r²SCAN run on Na₆AsPS₈ [Pm, No. 6] (remark: doubtful) finished: directional harmonic mean hole mass ⟨1/m_h*⟩⁻¹ = 4.710 m_e
MACE-MPA-0 (machine-learned potential) run on RuFeP₄ [P2/m, No. 10], +1% equibiaxial strain in (001) finished: strain energy per atom = 3.256 meV atom⁻¹, mean in-plane normal stress in the tension-positive convention = 3.728 GPa
MACE-MPA-0 (machine-learned potential) run on MnCu₂Zn [P4/mmm, No. 123], -1.5% equibiaxial strain in (001) (remark: doubtful: it relaxed to a cell whose proportions differ from the given one's by over 8%) finished: strain energy per atom = 0.443 meV atom⁻¹, mean in-plane normal stress in the tension-positive convention = -0.377 GPa
r²SCAN run on Tl2Ag2SeS [I-4m2] finished: directional harmonic mean hole mass ⟨1/m_h*⟩⁻¹ = 0.653 m_e, energy difference ΔE with respect to the P4mm ordered configuration = -1.802 meV atom⁻¹
MACE-MPA-0 (machine-learned potential) run on Hg₂Zn₃S₃Te₂ [R3m, No. 160] finished: K_0 = 46 GPa
PBEsol run on wolframite NiWO₄ finished: CBM effective mass = 0.84 m_e
PBEsol run on Ag₃Ga₂AlSeS₅ [P1, No. 1] finished: volume = 21.4 Å3/atom
LDA run on Ga [Pa-3, No. 205] (remark: doubtful) finished: density of states N(E) averaged over approximately E_F ± 0.2 eV = 0.351 states/eV per atom
r²SCAN run on WMo₅N₃ [P3m1, No. 156], +1% equibiaxial strain in (0001) finished: out-of-plane strain ε_⊥ for the (0001) orientation = -0.797 %
r²SCAN run on CrRu₂Pt₆ [C2/m, No. 12] (remark: not the ground state; doubtful) finished: ρ = 17.77 g/cm3, mean nearest-neighbor separation = 2.676 Å, lattice constant a = 14.24 Å, b-axis length = 2.754 Å, unit-cell parameter c = 6.944 Å, interaxial angle β in the conventional cell = 102.2 deg
r²SCAN run on CaCo₃SiGe₃O₁₂ [R-3, No. 148] finished: magnetization M = 0.45 Bohr magnetons per atom
HISS run on Rb₂NiCl₅ [I4mm, No. 107] finished: directional harmonic mean hole mass ⟨1/m_h*⟩⁻¹ = 1.561 m_e, VRH shear modulus G = 6.05 GPa, polycrystalline Young's modulus (Hill) = 15.52 GPa, single-crystal elastic constant C11 = 18.93 GPa, single-crystal elastic constant C12 = 7.35 GPa, single-crystal elastic constant C13 = 9.08 GPa
LDA run on CsH [Pm-3m, No. 221] finished: volume = 24.0 Å3/atom; vs expt.: CsH (Fm-3m): volume = 32.40 Å³/atom (diffraction)
PBEsol run on Tl2MnSiS4 [I-42m] (remark: doubtful) finished: directional harmonic mean hole mass ⟨1/m_h*⟩⁻¹ = 1.930 m_e
HSE06@PBE run on M-YTaO₄ [C2/c, No. 15] finished: calculated minimum direct band gap = 6.048 eV; vs expt.: band gap = 5.0 eV (transmittance)
rMS-RPBEl run on Sr₂InBi₅ [I4/mmm, No. 139], initial structure: Fmmm finished: density of states N(E) averaged over approximately E_F ± 0.2 eV = 0.555 states/eV per atom, E − E(I4/mmm) = 0.00 meV atom⁻¹
DD-PBE0 run on Ti₄Rh₄AsP₃ [P-43m, No. 215] finished: calculated energy band gap = 1.17 eV
PBEsol run on K₂InGaTe₄ [I-4, No. 82], I-4 site ordering, fraction of unlike pairs = 33% (remark: doubtful: the cells may differ in a second way, such as a distortion that only some of them made, so their differences needn't come from the stated change) finished: ΔE relative to the I-4 ordered structure (100% unlike pairs) = 0.825 meV atom⁻¹
PBEsol run on rokühnite (H₄FeO₂Cl₂), +3% uniaxial strain parallel to [001] finished: volume = 11.9 Å3/atom; vs expt.: unstrained H4FeO2Cl2 (C2/m): volume = 12.57 Å³/atom (diffraction)
revPBE0 run on Zn₇BeSe₇Te [P3m1, No. 156] finished: calculated minimum direct band gap = 2.216 eV
PBEsol+SOC run on Hg2CuTi-type Mn₂CuSi (remark: doubtful) finished: calculated energy band gap = 0.00 eV
HSE06 run on Ta₄Nb₃ [P6/mmm, No. 191], lattice parameters set to Ta₄V₃ values finished: density of states N(E) averaged over approximately E_F ± 0.2 eV = 0.573 states/eV per atom, VRH shear modulus G = 88.55 GPa, polycrystalline Young's modulus (Hill) = 242.5 GPa, single-crystal elastic constant C11 = 440.2 GPa, single-crystal elastic constant C12 = 242.8 GPa, single-crystal elastic constant C13 = 225.1 GPa
SCAN run on LuF₃ [P6₃/mmc, No. 194] (remark: doubtful) finished: directional harmonic mean hole mass ⟨1/m_h*⟩⁻¹ = 2.249 m_e
LDA run on alpha-cristobalite GeO2 [P41212] finished: volume = 13.7 Å3/atom; vs expt.: GeO2 (P42/mnm): volume = 9.21 Å³/atom (diffraction)
WC run on Cs₂CrBr₆ [Fm-3m, No. 225], +3% uniaxial strain parallel to [110] finished: density of states N(E) averaged over approximately E_F ± 0.2 eV = 1.304 states/eV per atom, electron spin polarization in an energy window around E_F = 62.34 %, maximum atom-resolved spin moment = 2.327 Bohr magnetons
LDA run on SnWO5 [C2], +3% uniaxial strain along [010], other dimensions held (remark: doubtful) finished: CBM effective mass = 1.38 m_e
PBEsol run on RbAuTeSe₂ [C2/c, No. 15], lattice parameters set to CsAuTeSe₂ values finished: mean nearest-neighbor separation = 2.685 Å, average distance from the Rb site to its 9 nearest neighbors = 3.715 Å
PET-OMat-S (machine-learned potential) run on Mg₃NbIr₄ [I4₁/amd, No. 141] finished: VRH shear modulus G = 85.69 GPa, polycrystalline Young's modulus (Hill) = 219.5 GPa, max. Γ phonon freq. (computed cell) = 361.3 1/cm, energy difference ΔE with respect to the P4/mmm ordered configuration = -0.839 meV atom⁻¹, polycrystalline Poisson's ratio ν (Hill average) = 0.281, v_L (polycrystal) = 4.726 km s⁻¹
rev-vdW-DF2 run on AsSe [P2₁/c, No. 14] finished: CBM effective mass = 0.53 m_e
r²SCAN run on Ag₂SnSe₂Te [Cmc2₁, No. 36], under 1 GPa finished: volume = 29.1 Å3/atom
EAM (force field) run on L12 TiPd₃ [Pm-3m, No. 221] finished: v_L (polycrystal) = 4.401 km s⁻¹, v_t (polycrystal) = 1.871 km s⁻¹, elastic Debye temperature θ_D = 251.4 K
PBEsol run on B2 CoFe [Pm-3m, No. 221] finished: density of states N(E) averaged over approximately E_F ± 0.2 eV = 0.796 states/eV per atom, average Fermi velocity = 3.325 10⁵ m/s, electron spin polarization in an energy window around E_F = -64.71 %, maximum atom-resolved spin moment = 2.719 Bohr magnetons; vs expt.: ordered moment = 2.8 μB (for Fe, ordered alloy, approximate, neutron diffraction and magnetization)